| Crystal | Space group | System | experiment | Functional | Remark | Formation energy [eV/atom] |
|---|---|---|---|---|---|---|
| In2GeS | I-42d | - | - | HSE06 hybrid DFT | - | -0.3 |
| Hf<sub>4</sub>Y<sub>2</sub>C<sub>3</sub>N<sub>3</sub> | P2/m, No. 10 | - | - | r2SCAN meta-GGA | - | -1.6 |
| Tl<sub>2</sub>PdBrCl<sub>5</sub> | I4mm, No. 107 | - | - | r2SCAN meta-GGA | - | -0.9 |
| AlYGeO<sub>5</sub> | Pbam, No. 55 | - | - | WC | doubtful: it includes the strain energy of another functional's geometry | -2.8 |
| Zn<sub>6</sub>Se<sub>4</sub>TeS | C222, No. 21 | - | - | DFT (PBEsol) | - | -0.6 |
| intermetallic AuCu | R-3m, No. 166 | - | AuCu (P4/mmm): formation enthalpy = -18 kJ/mol (320 K) | MS1 | doubtful: it includes the strain energy of another functional's geometry | 0.0 |
| AgScSrSeTe<sub>2</sub> | Cmcm, No. 63 | - | - | DFT (PBEsol) | - | -1.2 |
| plumbic oxide (PbO<sub>2</sub>) | C2/m, No. 12 | - | PbO2 (rutile, P42/mnm): formation enthalpy = -277 kJ/mol (298 K) | DFT (PBEsol) | - | -0.8 |
| ordered ScAs<sub>0.5</sub>Sb<sub>0.5</sub> | P4/mmm, No. 123 | - | - | r2SCAN meta-GGA | - | -1.3 |
| ordered In<sub>0.875</sub>Ga<sub>0.125</sub>S | Cm, No. 8 | - | - | rev-vdW-DF2 | - | -0.6 |
| LaIrZn | P-62m | - | - | DFT (PBEsol) | - | -0.6 |
| ScMoO<sub>2</sub> (scandium molybdenum oxide) | R-3m, No. 166 | - | - | OFR2 | doubtful: it includes the strain energy of another functional's geometry | -2.2 |
| Ta<sub>3</sub>SiGe<sub>4</sub> | P-43m, No. 215 | - | - | r2SCAN meta-GGA | - | 0.8 |
| tetragonal AISe | - | - | formation enthalpy = -241.8 kJ/mol, or -0.6265 eV/atom | SCAN | doubtful: it includes the strain energy of another functional's geometry | -0.5 |
| Si<sub>2</sub>Se | Cmcm, No. 63 | 2D sheet, 1 ML | - | PET-MAD-S 1.6 (machine-learned potential) | doubtful: it includes the strain energy of another functional's geometry | -0.2 |
| intermetallic RuCuAl<sub>3</sub> | I4mm, No. 107 | - | - | HSE06 hybrid DFT | doubtful: it includes the strain energy of another functional's geometry | -0.5 |
| Ta<sub>2</sub>MoWSe<sub>8</sub> (tantalum molybdenum tungsten selenide) | Pm, No. 6 | - | - | r²SCAN+D3(BJ) | - | -0.8 |
| InGeTe3 | P-31m | sheet, 1 layer | - | DFT-LDA | doubtful: it includes the strain energy of another functional's geometry | -0.1 |
| SrAuAs (strontium gold arsenide) | I4<sub>1</sub>md, No. 109 | - | - | r2SCAN meta-GGA | - | -1.0 |
| SnPb2Si3C4Ge2 | P1 | - | - | r2SCAN meta-GGA | - | 0.6 |
| intermetallic Ti<sub>3</sub>Rh<sub>2</sub>Pd | P4/mmm, No. 123 | - | - | r2SCAN meta-GGA | - | -0.7 |
| ordered AlP<sub>0.2</sub>Sb<sub>0.8</sub> | R3m, No. 160 | - | - | N12 | doubtful: it includes the strain energy of another functional's geometry | -0.1 |
| AgInSbS4 | Imma | - | - | r2SCAN meta-GGA | - | -0.4 |
| intermetallic Li<sub>3</sub>Ag<sub>6</sub>Au<sub>2</sub> | C2/m, No. 12 | - | - | OFR2 | doubtful: it includes the strain energy of another functional's geometry | -0.2 |